Compound  Space group  Case  Theory  Remark  Result  measured
CuScS2 (copper scandium sulfide)  No. 31  -  PBE  -  density 3.400 g cm⁻³; mean distance to the closest neighbouring atom 2.344 angstrom; cell length a 4.028 angstrom; lattice constant b 7.571 angstrom; lattice parameter c 5.529 angstrom; mean distance d_avg of the 4 nearest atoms from the Sc site 2.470 angstrom  -
K3Ag3P2 (potassium silver phosphide)  No. 47  -  SevenNet-0 (machine-learned potential)  -  formation enthalpy 0.09 eV atom⁻¹  -
Al7As3PSb3  No. 1  -  HSE06+D3(BJ)  -  theoretical electronic band gap 1.88 eV  -
GeSi7  No. 215  +2% uniaxial strain along [111]  GFN1-xTB (tight binding)  -  E(ε) − E(0) 3.702 meV atom⁻¹; uniaxial stress (+ tensile, − compressive) 2.636 GPa  -
Pb2BiPS6  C2/m  -  PET-OMat-S (machine-learned potential)  -  formation enthalpy -0.14 eV atom⁻¹  -
MnFe2CoNi2  P2/m  -  PBE  -  DOS spin polarization near E_F -44.06 %; maximum local spin moment 3.206 μ_B  -
CaAl2Si2-type Cd2BaAs2  -  -  PET-MAD-S 1.6 (machine-learned potential)  -  arithmetic mean of the Voigt and Reuss shear moduli 27.51 GPa; isotropic Young's modulus in the Voigt–Reuss–Hill (VRH) scheme 69.33 GPa; single-crystal elastic constant C11 91.40 GPa; single-crystal elastic constant C12 26.40 GPa; single-crystal elastic constant C13 29.11 GPa; single-crystal elastic constant C33 81.44 GPa  -
CaCo4O8 (calcium cobalt oxide)  No. 166  -1% uniaxial strain along [0001]  PBEsol  -  mean atomic volume 11.1 Å^3/atom  -
FePdAs (iron palladium arsenide)  No. 189  -  MACE-MPA-0 (machine-learned potential)  not the ground state  formation enthalpy -0.05 eV atom⁻¹  -
K2LiFeP2 (potassium lithium iron phosphide)  No. 72  -  PBE  -  net magnetization 0.00 μB per atom  -
GaCl2 (gallium chloride)  No. 52  -1.5% biaxial strain in the (001) plane  PET-OMat-S (machine-learned potential)  -  mean atomic volume 31.0 Å^3/atom  unstrained GaCl2 (Pnna): volume = 27.92 Å³/atom (diffraction)
FeMoPPb  No. 6  -  revPBE  -  density of states within about 0.2 eV of the Fermi energy 0.533 states/eV per atom; DOS spin polarization near E_F -30.70 %; maximum local spin moment 1.137 μ_B  -
Zr3Hf5Si8  Pmm2  at 2 GPa  vdW-DF  -  density of states within about 0.4 eV of the Fermi energy 0.450 states/eV per atom  -
GeSiSb2O  No. 9  -  PBEsol  -  distance from oxygen to the closest atom in its first coordination shell 1.657 angstrom; d_max from O to its first coordination shell 1.865 angstrom  -
ZrHfO4 (zirconium hafnium oxide)  No. 123  on the lattice of ZrTiO4  LDA  -  theoretical E_g (direct) 3.304 eV  -
GaAl2P3  Cc  -  PBEsol  doubtful: it includes the strain energy of another functional's geometry  formation enthalpy -0.51 eV atom⁻¹  -